DFT results

rock-salt CsCl (Fm-3m), +1% uniaxial strain along [111] / PBE / E_strain: 0.146 meV atom⁻¹ / uniaxial stress (tension positive): 0.112 GPa
NaMnH3 (Pm-3m), (111) biaxial strain, ε = +1.5% / LDA (VWN) (remark: not the ground state; doubtful: the gap is so narrow that the bands may be crossed or inverted) / calculated Eg: 0.03 eV
wurtzite GaN (P63mc) / WC / volume per atom: 11.8 Å³ per atom; vs measured: volume = 11.52 Å³/atom (diffraction)
Nb2S5 (Pmmn), at 4 GPa / SCAN / density of states N(E) averaged over approximately EF ± 0.4 eV: 0.264 states/eV per atom
GeSi3C4 (P3m1), +0.75% uniaxial strain along [0001] / WC / effective mass of electrons: 0.35 m₀
Ga5PAs4 (R3m), (0001) biaxial strain, ε = -1% / PBE / E_strain: 2.446 meV atom⁻¹ / average of the two in-plane principal stresses (tension taken as positive): -1.575 GPa
Mg4VN4 (P-43m), magnetic ordering: ferromagnetic / PBEsol / density of states N(E) averaged over approximately EF ± 0.4 eV: 0.306 states/eV per atom / spin polarisation near the Fermi level: 89.03 % / maximum local spin moment: 0.970 Bohr magnetons
Al2PAs (P3m1) / PBE0 / calculated smallest valence-to-conduction band gap at the same k-point: 3.395 eV
InAl5As6 (P3m1) / GW (G0W0 from PBE) / calculated smallest valence-to-conduction band gap at the same k-point: 1.930 eV
HfZrRe2Si2 (Amm2) / SevenNet-0 (machine-learned potential) / enthalpy of formation: -0.77 eV/atom
In3Ga2AlSb6 (Cm) / MACE-MPA-0 (machine-learned potential) / volume per atom: 32.8 Å³ per atom
GeTiO3 (P4mm) / PBE / enthalpy of formation: -2.18 eV/atom
W3Ti4MoSi8 (Pm), (010) biaxial strain, ε = -0.8% / PBEsol / volume per atom: 14.1 Å³ per atom
Mg5HgO6 (Cmmm), at 5 GPa / PBEsol / volume per atom: 10.2 Å³ per atom
CdZnTe2 (P-4m2) / LDA / calculated smallest valence-to-conduction band gap at the same k-point: 0.714 eV
Sm4FeNi2Si8 (Pmm2) / PBE / volume per atom: 17.8 Å³ per atom
Si5Ge2Sn3 (R3m), P = 6 GPa / PBEsol / density of states N(E) averaged over approximately EF ± 0.2 eV: 0.145 states/eV per atom
Zn2ScAl3O8 (Cm) / SevenNet-l3i5 (machine-learned potential) / bulk modulus: 181 GPa
AlNbAs2Br2, sheet / PBE (remark: doubtful) / ionization potential (IP): 5.38 eV
SbGa3N4 (Pm) / PET-MAD-S 1.6 (machine-learned potential) / VRH shear modulus G: 50.66 GPa / VRH-averaged elastic modulus E: 133.7 GPa / Voigt-Reuss-Hill Poisson ratio ν_VRH: 0.320 / polycrystalline longitudinal sound velocity: 5.538 km s⁻¹ / vt (polycrystal): 2.852 km s⁻¹ / θD from elastic constants: 405.4 K
tetragonal PbTiO3 (P4mm) / PBE / calculated Eg: 1.60 eV
NbMo (R-3m) / PBE+D2 / volume per atom: 17.2 Å³ per atom
ScCu2 (I4/mmm) / r2SCAN+rVV10 / enthalpy of formation: -0.25 eV/atom
AuAsO2 (R-3m) / HSE06 / calculated Eg: 1.20 eV